Zn$_{2}$Mg$_{2}$TeSe$_{3}$ (space group Cm) / PBEsol / lattice constant a: 7.221 Å / lattice constant b: 4.172 Å / lattice constant c: 13.87 Å / density: 4.389 g/cm³ / mean distance to the nearest neighbour: 2.506 Å / mean distance from Te to its 4 nearest neighbours: 2.643 Å
NiAs-type niobium monosulfide, N incorporated on the S sublattice, 1 out of 18 / r2SCAN / lattice constant a: 3.294 Å / lattice constant c: 6.569 Å / mean distance from the doped site to its 6 nearest neighbours: 2.293 Å / change in volume per atom: -1.143 %
Sn$_{8}$Ge$_{3}$Si$_{5}$ (space group Pm), In incorporated on the Sn sublattice (site 7 of 8), 1 out of 16 / r2SCAN / lattice constant a: 8.571 Å / lattice constant b: 4.194 Å / lattice constant c: 12.95 Å / mean distance from the doped site to its 4 nearest neighbours: 2.711 Å / change in volume per atom: -0.283 %
zirconium disilicide (ZrSi$_{2}$) (space group C2/c), As incorporated on the Si sublattice (next to 2 Si and 6 Zr), 1 out of 20 / r2SCAN / lattice constant a: 3.697 Å / lattice constant b: 14.91 Å / lattice constant c: 3.664 Å / mean distance from the doped site to its 8 nearest neighbours: 2.744 Å / change in volume per atom: 0.508 %
GaZnNi$_{2}$Sc$_{4}$ (space group R-3m), Li incorporated on the Ni sublattice, 1 out of 8 / r2SCAN / lattice constant a: 4.590 Å / lattice constant c: 22.82 Å / mean distance from the doped site to its 8 nearest neighbours: 2.916 Å / change in volume per atom: 1.545 %
Cd$_{2}$Mg$_{2}$Se$_{3}$Te (space group R3m) / HSE06 / lattice constant a: 4.358 Å / lattice constant c: 42.67 Å / density: 4.529 g/cm³ / mean distance to the nearest neighbour: 2.640 Å / shortest distance between two atoms: 2.581 Å
cadmium oxide (CdO) (space group Pmmn) / r2SCAN (remark: doubtful) / lattice constant a: 3.746 Å / lattice constant b: 11.39 Å
TiTa2NbCo8 (space group Cm), Zr substituting for Ta (next to 12 Co, 3 Ta and 1 Ti), 1 in 6 / r2SCAN / lattice constant a: 8.279 Å / lattice constant b: 4.780 Å / lattice constant c: 8.262 Å / mean distance from the doped site to its 16 nearest neighbours: 2.862 Å / change in volume per atom: 0.682 %
CoRhAs2 (space group Pmn21) / r2SCAN / lattice constant a: 3.540 Å / lattice constant b: 5.487 Å / lattice constant c: 5.963 Å / density: 8.936 g/cm³ / mean distance to the nearest neighbour: 2.372 Å / mean distance from Co to its 10 nearest neighbours: 2.632 Å
TlKI$_{2}$ (space group R-3m), Pb incorporated on the Tl sublattice, 1 out of 7 / HSE06 / lattice constant a: 5.124 Å / lattice constant c: 23.92 Å / mean distance from the doped site to its 6 nearest neighbours: 3.530 Å / change in volume per atom: -0.250 %
In2Al3As3Sb2 (space group Imm2), Sn substituting for Sb (next to 4 Al), 1 in 10 / r2SCAN / lattice constant a: 4.258 Å / lattice constant b: 4.249 Å / lattice constant c: 30.42 Å / mean distance from the doped site to its 4 nearest neighbours: 2.617 Å / change in volume per atom: 0.126 %
AgAuF$_{6}$ (space group P312) / r2SCAN / lattice constant a: 5.134 Å / lattice constant c: 5.143 Å
HfGe$_{5}$N$_{8}$ (space group R-3m) / r2SCAN / lattice constant a: 5.934 Å / lattice constant c: 14.55 Å
MgO$_{8}$Cl$_{2}$ (space group P2$_{1}$/c), S incorporated on the Cl sublattice, 1 out of 8 / r2SCAN / lattice constant a: 4.884 Å / lattice constant b: 8.469 Å / lattice constant c: 7.884 Å / mean distance from the doped site to its 4 nearest neighbours: 1.472 Å / change in volume per atom: 0.520 %
Co$_{3}$Ti$_{5}$ (space group P4/mmm), W incorporated on the Ti sublattice (site 1 of 3), 1 out of 20 / PBEsol / lattice constant a: 2.964 Å / lattice constant c: 12.32 Å / mean distance from the doped site to its 8 nearest neighbours: 2.526 Å / change in volume per atom: 0.337 %
platinum digermanide (PtGe$_{2}$) (space group Pnnm) / r2SCAN / lattice constant a: 5.763 Å / lattice constant b: 6.218 Å / lattice constant c: 2.970 Å / density: 10.62 g/cm³ / mean distance to the nearest neighbour: 2.506 Å / shortest distance between two atoms: 2.500 Å; vs measured: a = 5.779, b = 6.197, c = 2.914 Å (diffraction, on the paper's own axes)
PtTi (space group P4/mmm) / r2SCAN / lattice constant a: 2.807 Å / lattice constant c: 3.873 Å
Pt$_{3}$Fe (space group P4/mmm), Nb incorporated on the Fe sublattice, 1 out of 8 / r2SCAN / lattice constant a: 3.904 Å / lattice constant c: 3.880 Å / mean distance from the doped site to its 12 nearest neighbours: 2.759 Å / change in volume per atom: 0.917 %
Co$_{15}$MnIr$_{8}$W$_{8}$ (space group Cm) / r2SCAN / lattice constant a: 10.44 Å / lattice constant b: 8.494 Å / lattice constant c: 9.200 Å
ZnHg$_{4}$SeTe$_{4}$ (space group I-4) / r2SCAN / lattice constant a: 10.11 Å / lattice constant c: 6.410 Å
MoWS$_{2}$Se$_{2}$ (space group Pmn2$_{1}$), vanadium incorporated on the W sublattice, 1 out of 4 / r2SCAN+rVV10 / lattice constant a: 3.245 Å / lattice constant b: 12.76 Å / lattice constant c: 5.610 Å / mean distance from the doped site to its 6 nearest neighbours: 2.419 Å / change in volume per atom: -0.876 %
Mg4Sc5Au (space group P4/mmm) / r2SCAN / lattice constant a: 3.541 Å / lattice constant c: 17.78 Å
orthorhombic tungsten ditelluride / r2SCAN+rVV10 / lattice constant a: 3.502 Å / lattice constant b: 6.274 Å / lattice constant c: 14.36 Å / density: 9.241 g/cm³ / mean distance to the nearest neighbour: 2.744 Å / mean spacing of the layers: 7.181 Å; vs measured: a = 6.282, c = 14.07 Å (Td orthorhombic, 300 K, powder XRD, on the paper's own axes), density = 9.43 g/cm³ (orthorhombic, 298 K)
GaAlNP (space group Pmc21), S substituting for N, 1 in 8 / r2SCAN / lattice constant a: 3.613 Å / lattice constant b: 6.085 Å / lattice constant c: 5.737 Å / mean distance from the doped site to its 4 nearest neighbours: 2.375 Å / change in volume per atom: 4.410 %